Computed values

| compound | symmetry | system | theory | volume [Å³ per atom] | lab value |
|---|---|---|---|---|---|
| Fe15Mn2Sm2 | R-3m | - | DFT-PBE | 13 | - |
| WMoS2Se2 | P-6m2 | +1% biaxial strain in the (0001) plane | PBE+D3(BJ) | 19 | - |
| SnEuN2 | P3m1 | -0.8% biaxial strain in the (0001) plane | DFT-PBE | 18 | - |
| AlCuIr | C2/m | at 8 GPa | DFT (r2SCAN) | 13 | - |
| AlZr4Ge | P-6m2 | - | DFT-PBEsol | 19 | - |
| LuCsS2 | P6_3/mmc | +1.5% biaxial strain in the (0001) plane | PET-OMAD-S+D3(BJ) (machine-learned potential) | 26 | - |
| Ru4GeSi3 | Pm | - | DFT-PBE | 14 | - |
| Co2SSe | P2_1/m | - | DFT-PBE | 16 | - |
| Ge5S2Se3 | Immm | at 0.5 GPa | MACE-MPA-0 (machine-learned potential) | 22 | - |
| AlPbAsSe | P4/mmm | - | DFT (r2SCAN) | 24 | - |
| Ba3Sn2Te7 | I4/mmm | at 1 GPa | DFT (r2SCAN) | 37 | - |
| Al5Cu3Co | P2/m | at 6 GPa | DFT-PBEsol | 14 | - |
| BaNaAgSnSe4 | C2 | - | r2SCAN+D3(BJ) | 29 | - |
| AlIn5As6 | Cm | - | PET-OMat-S (machine-learned potential) | 29 | - |
| rutile-type silica | - | - | BLYP | 8 | volume = 7.77 Å³/atom (diffraction) |
| In5PAs4 | R3m | - | PBE+D3(BJ) | 28 | - |